- HfPtSe3Te (space group P3m1): TPSS mean density of states in a window of roughly ±0.2 eV centred on EF 0.196 states/eV per atom
- WMoN2 (space group Pmm2, No. 25): r2SCAN (remark: doubtful: the average over energy may be far from the value at the Fermi level itself, and can even change the other way) mean density of states in a window of roughly ±0.2 eV centred on EF 0.510 states/eV per atom
- marcasite FeS2, biaxial ε∥ = -1%, (001) plane: PBE E(ε) − E(0) 3.136 meV atom⁻¹, average in-plane stress (σxx + σyy)/2 (tensile > 0) -3.577 GPa
- Ir2GeSi (space group P21, No. 4), (001) biaxial strain, ε∥ = +1.5%, ε⊥ = 0: PET-MAD-S 1.6 (machine-learned potential) E(ε) − E(0) 8.383 meV atom⁻¹, average in-plane stress (σxx + σyy)/2 (tensile > 0) 6.151 GPa
- GaTe, 2D form: MACE-MPA-0+D3(BJ) (machine-learned potential) (remark: without LO-TO splitting) highest phonon wavenumber at q = 0 (without LO–TO splitting) 248 cm-1
- P4S3Se3 (space group Cm, No. 8): RPBE+D3 (remark: doubtful) mean density of states in a window of roughly ±0.2 eV centred on EF 0.096 states/eV per atom
- rock-salt VH: WC average volume per atom 7.5 Å³/atom
- SiMoN2 (space group P3m1, No. 156): PBE average volume per atom 10.6 Å³/atom
- Mo2SeTe3 (space group P3m1): optB88-vdW average volume per atom 25.4 Å³/atom
- NiFe (space group P-6m2): SevenNet-0 (machine-learned potential) average volume per atom 11.2 Å³/atom; vs lab value: NiFe (P4/mmm): volume = 11.49 Å³/atom (diffraction)
- LaGdRu6Sn4 (space group P6/mmm, No. 191): r2SCAN mean density of states in a window of roughly ±0.4 eV centred on EF 0.874 states/eV per atom, spin polarisation of the electronic states near the Fermi level -21.78 %, maximum site-projected spin moment 6.776 μB
- TiO2 (space group Fd-3m): PBEsol (remark: without LO-TO splitting) highest phonon wavenumber at q = 0 (without LO–TO splitting) 990 cm-1; vs lab value: TiO2 (P42/mnm): highest zone-centre phonon = 828 cm⁻¹ (300 K, polarised Raman)
- Fe5Co2Pd2Ni (space group Amm2, No. 38), +2% uniaxial strain parallel to [100]: EAM (force field) (remark: doubtful: it relaxed to a cell whose proportions differ from the given one's by over 8%) E(ε) − E(0) 0.852 meV atom⁻¹, tension-positive uniaxial stress 1.082 GPa
- La2RuAlO6 (space group P4/mmm): LDA total DOS at the Fermi energy 0.421 states/eV per atom, maximum site-projected spin moment 0.000 μB
- LaYO3 (space group P3m1, No. 156), biaxial ε∥ = -1.2%, (0001) plane: PBE cell length a 3.766 Å, unit cell dimension c 6.128 Å, theoretical density 6.083 g/cm³, avg. NN distance rNN 2.326 Å, minimum first-shell distance around Y 2.222 Å, maximum first-shell bond length around yttrium 2.255 Å
- InVTe3 (space group P3m1, No. 156), biaxial ε∥ = +2%, (0001) plane: PBE+D3(BJ) cell length a 4.192 Å, unit cell dimension c 9.905 Å, theoretical density 6.042 g/cm³, avg. NN distance rNN 2.779 Å, minimum first-shell distance around Te 2.767 Å, maximum first-shell bond length around tellurium 2.811 Å
- CoNi3Si4 (space group Pm, No. 6), biaxial ε∥ = -1.5%, (010) plane: GFN1-xTB (tight binding) (remark: doubtful: it relaxed to a cell whose proportions differ from the given one's by over 8%) average volume per atom 13.2 Å³/atom
- Cd2Zn2S3Se (space group P3m1), +3% biaxial strain in the (0001) plane: PET-OMAD-S (machine-learned potential) average volume per atom 23.6 Å³/atom
- Mo4SSeTe6 (space group Pm, No. 6), -1% uniaxial strain parallel to [010]: r²SCAN+D3(BJ) maximum first-shell bond length around molybdenum 2.724 Å, average lateral strain 0.206 %
- ScBi2GaO6 (space group R-3, No. 148), biaxial ε∥ = -1%, (0001) plane: PBEsol (remark: doubtful) harmonic mean of the directional hole effective masses 1.611 mₑ
- ReMoS2Se2, sheet, +0.5% biaxial strain in its plane: PBE avg. NN distance rNN 2.439 Å, thickness between the outermost atoms 3.403 Å, minimum first-shell distance around S 2.372 Å, maximum first-shell bond length around sulfur 2.479 Å
- ThOs2Si2 (space group I4/mmm, No. 139), uniaxial [001] strain of +3%, laterally clamped: SevenNet-0 (machine-learned potential) E(ε) − E(0) 10.06 meV atom⁻¹, tension-positive uniaxial stress 5.807 GPa
- Pt4Au3Ag2Sn3 (space group P-3m1), at 3 GPa: PBEsol cell length a 4.564 Å, unit cell dimension c 11.35 Å, theoretical density 15.77 g/cm³, avg. NN distance rNN 2.744 Å, minimum first-shell distance around Au 2.737 Å, maximum first-shell bond length around gold 3.282 Å
- Sr2ZrRuO6 (space group I4/m, No. 87): r2SCAN magnetic moment 0.20 μB per atom